First-principles data

MgZn5Se6 (P3m1)
functional: HSE06
calculated band gap: 2.55 eV

AgBaOH (P4/nmm)
functional: HSE06
calculated band gap: 0.00 eV

orthorhombic ordered Hf0.25Zr0.75Au2 (Immm)
functional: r2SCAN
calculated band gap: 0.00 eV

tetragonal CaTl2GeS4 (I-42m)
functional: HSE06
calculated band gap: 1.70 eV

rhombohedral Cd2YSbO6 (R3)
functional: HSE06
calculated band gap: 3.51 eV

monoclinic Ag5Cu2 (C2/m)
functional: HSEsol+SOC
calculated band gap: 0.00 eV

Cs3Li2Cl5 (Imm2), on the lattice of Cs3Li2Br5
functional: LAK
calculated band gap: 5.12 eV

trigonal MnCa2O3 (P-3m1)
functional: PBEsol0
calculated band gap: 4.15 eV

monoclinic Al4Ga4P3As5 (Cm)
functional: PBE0
calculated band gap: 2.66 eV

orthorhombic CuBa2O3 (Immm), uniaxial strain ε = +1% along [001]
functional: HSE03
calculated band gap: 0.00 eV

orthorhombic molybdenum monoboride
functional: HSEsol
calculated band gap: 0.00 eV
expt.: band gap = 0 eV (β, metallic, no gap)

orthorhombic ZnHg2MgTe2S2 (Fmm2)
functional: r2SCAN
calculated band gap: 0.51 eV

Ta3W3N4 (P4mm)
functional: HSE06
calculated band gap: 0.00 eV

cubic TaHf3CN3 (Pm-3m), same cell size and shape as Hf3ZrCN3
functional: HSE12s
calculated band gap: 0.00 eV

cubic PdZr6Sb (Pm-3)
functional: HSE06
calculated band gap: 0.00 eV

trigonal HgMn2Mg3Se6 (P3m1), same cell size and shape as Mg3Mn2HgS6
functional: HSE06
calculated band gap: 1.83 eV

triclinic Al4Se4BrClI2 (P1)
functional: GW (G0W0@r²SCAN)
calculated band gap: 3.96 eV

orthorhombic CdSiPSb (I212121)
functional: B3PW91
calculated band gap: 1.45 eV

BaSr2ZnSi2O8 (P-3m1), -2.25% biaxial strain in the (11-20) plane
functional: TM
calculated band gap: 4.82 eV

chalcopyrite copper indium disulfide (I-42d)
functional: CAM-B3LYP
calculated band gap: 3.82 eV
expt.: band gap = 1.53 eV (bulk)

pyrophyllite dehydroxylate (Al2Si4O11), +1.5% equibiaxial strain in (001)
functional: HSE06+D3(BJ)
calculated band gap: 6.08 eV

pyrite palladium diselenide, external pressure of 4 GPa
functional: HSE06
calculated band gap: 0.00 eV
expt.: PdSe2 (orthorhombic, Pbca): band gap = 0.4 eV (polycrystal, thermal gap, p-type)

BeZnTeSe (P1)
functional: HSE06
calculated band gap: 2.58 eV

InAl4N5 (R-3m), at 4 GPa
functional: r2SCAN
calculated band gap: 3.70 eV
expt.: Al0.8In0.2N (alloy, P63mc): band gap = 4.44 eV (film, in the basal plane, 300 K, spectroscopic ellipsometry)